Calculated properties

DFT-PBE predicts that monoclinic Mn7O12 [No. 12] has a formation energy of -1.66 eV per atom.

r2SCAN+rVV10 gives rhombohedral germanium(II) iodide (GeI2) [No. 166] a volume of 35.7 Å³ per atom. In the lab, GeI2 (P-6m2) shows a volume of 32.94 Å³/atom (diffraction).

r2SCAN+rVV10 gives orthorhombic TiCaN2 [No. 59] a bulk modulus of 134 GPa.

r2SCANh predicts that monoclinic FeCo2CuS4 [No. 5] has a volume of 18.5 Å³ per atom.

DFT (r2SCAN) gives cubic Zn15Ni8Y6 [No. 225] a formation energy of -0.37 eV per atom.

DFT (r2SCAN) predicts that Fe2CoPd [R-3m] has a density of 9.02 g/cm³, an energy above competing phases of 125 meV/atom, a cohesive energy of 4.59 eV/atom and a states at Fermi level of 0.89 per eV per atom.

optB86b-vdW gives tetragonal zirconium(IV) sulfide (ZrS2) [No. 137] a density of 3.10 g/cm³ and an energy above competing phases of 376 meV/atom. In the lab, ZrS2 (hexagonal, P-3m1) shows a density of 3.87 g/cm³.

DFT (r2SCAN) gives CsRh2As2 [I4/mmm] a net magnetic moment of 0.00 μB per atom.

DFT (r2SCAN) gives orthorhombic ordered Ga0.25Al0.75N [No. 31] a density of 4.03 g/cm³, an energy above competing phases of 2 meV/atom and a cohesive energy of 5.48 eV/atom.

DFT (r2SCAN) gives hexagonal SnNiSrH2 [No. 194] a net magnetic moment of 0.09 μB per atom.

DFT (r2SCAN) gives cubic Fe4Ni5S8 [No. 216] a largest atomic moment of 3.00 μB, a magnetisation of 0.04 T and a size of the spin polarisation at Fermi level of 20 %.

hybrid DFT (HSE06) gives monoclinic lithium beryllium phosphate (LiBePO4) [No. 7] a formation energy of -2.61 eV per atom.

hybrid DFT (HSE06) gives monoclinic Fe3TlK2O6 [No. 12] a calculated least direct gap of 2.62 eV.

hybrid DFT (HSE06) predicts that trigonal TaTiLaO6 [No. 163] has a calculated band gap of 5.28 eV.

DFT (r2SCAN) predicts that tetragonal Pt2CoFe [No. 123] has a formation energy of -0.24 eV per atom.

DFT (r2SCAN) predicts that monoclinic CdCrO7S [No. 4] has a shear modulus of 11.8 GPa and a Young's modulus of 30 GPa.